Simulation summary

Calculations on AgAu₄Pd [No. 216] with PBEsol+DMFT yield a theoretical band gap Eg of 0.00 eV.
Calculations on Hg₈Pt [No. 139] with HSE06 hybrid DFT yield a theoretical band gap Eg of 0.00 eV.
Calculations on RhPbO₃ [No. 194] (on the lattice of BaRhO3) with PBEsol+DMFT yield a theoretical band gap Eg of 0.00 eV.
Calculations on Al₂Cu₁₂MgLi [No. 44] (+0.8% biaxial strain in the (010) plane) with r2SCAN meta-GGA yield a theoretical band gap Eg of 0.00 eV.
Calculations on Li3VO4 [I4/mmm] (on the lattice of Li3NbO4) with HSE06 hybrid DFT yield a theoretical band gap Eg of 1.58 eV. Measurements on unstrained Li3VO4 (Pmn21) find an optical gap of 3.87 eV (single crystal, UV-visible transmission edge).
Calculations on CaAgSb [Pnma] (+1.5% biaxial strain in the (001) plane) with ωB97X yield a theoretical band gap Eg of 4.29 eV.
With HSE06 hybrid DFT, we obtain for Cu8Sn3 [C2/m] a theoretical band gap Eg of 0.00 eV.
Calculations on Pt₆Sr₂Si [No. 12] with HISS yield a theoretical band gap Eg of 0.00 eV.